DFT results

beta-SnSe [Cmcm, no. 63] by r2SCAN+rVV10 -> volume 26.5 Å³/atom [measured: SnSe (Fm-3m): volume 27.27 Å³/atom (diffraction)]
InAl3PAs3 [Pmm2, no. 25] by r2SCAN meta-GGA -> volume 23.5 Å³/atom
hafnium gold nitride Hf3AuN [Pm-3m, no. 221], +2% biaxial strain in the (110) plane by DFT (PBEsol) -> density of states within about 0.2 eV of the Fermi level 0.559 states/eV per atom, energy relative to the unstrained cell 12.13 meV/atom, mean in-plane stress, positive in tension 5.924 GPa
Fe2Ir4Pt3 [C2/m], on the lattice of Fe2Ir4Ni3 by DFT (PBEsol) -> density of states within about 0.2 eV of the Fermi level 0.978 states/eV per atom, spin polarisation near the Fermi level 6.98 %, largest spin moment on one atom 2.014 μB
strontium calcium silver oxide SrCaAg2O4 [C2/c, no. 15] by PBEsol+D3(BJ) -> calculated band gap 0.62 eV
silver tin gallium fluoride AgSnGaF6 [P3, no. 143] by rev-vdW-DF2 -> density 5.537 g/cm³, mean distance to the nearest neighbour 2.047 Å, lattice constant a 5.641 Å, lattice constant c 4.464 Å, mean distance from the Ag site to its 9 nearest neighbours 2.728 Å
Y3LuS4Te2 [P-1, no. 2], P-1 order with 36% unlike pairs by PET-OMAD-S+D3(BJ) (machine-learned potential) -> volume 27.3 Å³/atom
Y3PdIn5 intermetallic [P-62m, no. 189], +0.75% uniaxial strain along [1-100] by r2SCAN meta-GGA -> lattice constant a 7.489 Å, lattice constant c 4.485 Å, density 7.253 g/cm³, mean distance to the nearest neighbour 2.921 Å, shortest distance from Y to its first shell of neighbours 2.999 Å, longest distance from Y to its first shell of neighbours 3.499 Å
zinc tin oxide ZnSnO3 [Amm2, no. 38] by rigid-ion Morse (force field) -> volume 16.6 Å³/atom
Ti5NbC2As2 [Amm2, no. 38] by DFT (PBEsol) -> volume 13.5 Å³/atom
NiAg3InBi intermetallic [P3m1, no. 156] by DFT (PBEsol) -> formation energy 0.11 eV/atom
CdGeAs2 [P-4m2] by PET-OMat-S (machine-learned potential) -> elastic constant C44 32.36 GPa, Poisson's ratio (Hill average) 0.319, longitudinal speed of sound in a polycrystal 3.834 km/s, transverse speed of sound in a polycrystal 1.978 km/s, elastic Debye temperature 220.8 K [measured: CdGeAs2 (I-42d): Poisson's ratio 0.315, longitudinal speed of sound 3.78 km/s; CdGeAs2 (chalcopyrite, I-42d): Debye temperature 257 K (4.2 K, from elastic constants)]
V9Cr4 intermetallic [R-3m, no. 166] by HSE06 hybrid DFT -> density of states within about 0.4 eV of the Fermi level 0.626 states/eV per atom
S [Pnnm, no. 58], +3% biaxial strain in the (001) plane, other dimensions held by DFT-LDA -> calculated band gap 2.13 eV [measured: unstrained S (native sulfur, Fddd): band gap 2.6 eV (approximate)]
magnesium tin selenide Mg2SnSe4 [I-42m, no. 121] by PET-MAD-S 1.6+D3(BJ) (machine-learned potential) (remark: without LO-TO splitting) -> highest zone-center phonon 293 cm-1
zirconium platinum nickel germanide Zr2PtNiGe2 [R3m, no. 160] by MACE-MPA-0 (machine-learned potential) -> elastic constant C44 59.50 GPa, Poisson's ratio (Hill average) 0.331, longitudinal speed of sound in a polycrystal 5.284 km/s, transverse speed of sound in a polycrystal 2.654 km/s, elastic Debye temperature 335.0 K
Ga2Al4N3P3 [Cm, no. 8], -1% biaxial strain in the (100) plane by HSE06 hybrid DFT -> calculated smallest direct gap 1.190 eV, energy relative to the unstrained cell 2.538 meV/atom, mean in-plane stress, positive in tension -2.632 GPa
Ta3W2Mo3 [Pmmm], -1% biaxial strain in the (001) plane by rev-vdW-DF2 -> volume 16.2 Å³/atom
Sc4Co2NiZn intermetallic [R-3m, no. 166], +3% uniaxial strain along [1-100] by HSE06 hybrid DFT -> volume 16.2 Å³/atom
strontium calcium niobium oxide SrCaNb2O6 [Pmn21, no. 31], +0.75% uniaxial strain along [010] by PET-OMat-S (machine-learned potential) -> volume 13.2 Å³/atom
In3Ga5As7Sb [Pm, no. 6] by PET-OMat-S (machine-learned potential) -> elastic Debye temperature 256.0 K
VMoSiGe3 [Cm, no. 8] by HSE06 hybrid DFT -> calculated band gap 0.00 eV
chromium thallium fluoride CrTlF6 [R-3, no. 148] by PBEsol+SOC -> density of states within about 0.2 eV of the Fermi level 0.833 states/eV per atom, largest spin moment on one atom 1.050 μB, largest orbital moment on one atom, in size 0.078 μB
La5Cd2Sn intermetallic [I4/mcm, no. 140], -3.6% biaxial strain in the (001) plane by PET-OMat-S (machine-learned potential) -> energy relative to the unstrained cell 7.035 meV/atom, mean in-plane stress, positive in tension -0.286 GPa